Simulation summary

Within r2SCAN meta-GGA, orthorhombic TbAgSe2 (P2_12_12_1) is found to have a volume per atom of 25.0 Å3/atom.
Within r2SCAN+rVV10, Li7F (R-3m) is found to have a ΔHf of -0.76 eV/atom.
Within r2SCAN+rVV10, cubic Sr3PbO4 (Pm-3m) is found to have a volumetric mass density of 6.50 g/cm3, an energy relative to the most stable decomposition products of 22 meV/atom and a cohesive energy of 5.12 eV/atom.
Cs2AuH (P4/mmm) was studied in r2SCAN meta-GGA, where its net spin moment equals 0.00 μ_B/atom.
tetragonal Cs3RhCl2F4 (I4/m) was studied in HSE06 hybrid DFT, where its theoretical energy gap equals 3.68 eV.
monoclinic PbV2O6 (Cm) was studied in r2SCAN+rVV10, where its net spin moment equals 0.00 μ_B/atom.
Within HSE06 hybrid DFT, orthorhombic LuSeCl (Pmmn) is found to have a theoretical smallest direct gap of 3.18 eV.
Within r2SCAN meta-GGA, orthorhombic Ga2Al5Ge3Sb6 (Imm2) is found to have a ΔHf of -0.13 eV/atom.
rock-salt ScAs (Fm-3m) was studied in r2SCAN meta-GGA, where its theoretical energy gap equals 0.00 eV. Experimentally, it has a band gap of 0 eV (metallic, no gap).
Within Boltzmann equation in PET-MAD, on a structure that the potential relaxed and DFT didn't, Na2Ca5I12 (C2/m) (temperature: 300) is found to have a ratio of coherences' conductivity κC to total lattice thermal conductivity at room temperature (Boltzmann equation, machine-learned force field) of 33 %, a four-phonon scattering fraction for heat-carrying phonons at room temperature (BTE, MLIP) of 23 % and a phonon mean free path at 50% cumulative lattice thermal conductivity at room temperature (BTE, machine-learning potential) of 6.5 nm.
tetragonal CrO2F2 (P-42_1m) was studied in the Bethe-Salpeter equation (on r2SCAN's bands), where its Bethe-Salpeter binding energy Eb of the first singlet exciton equals 3.963 eV, its energy separation from S1 to the first bright excitonic state equals 981 meV, its first bright exciton's total oscillator strength equals 0.12 per nm³ and its exciton singlet–triplet splitting equals 722.3 meV.
tetragonal Ca(SCN)2 (P4_2/nmc) was studied in r2SCAN, of the electrons alone, at long wavelengths, where its birefringence Δn equals 0.453 and its RI equals 1.838.